monoclinic Rb2KInF6: calculated and measured properties

Volume. Calculations give 18.76 Å³/atom with r2SCAN meta-GGA. In the lab it is 18.60 Å³/atom (143 K, diffraction).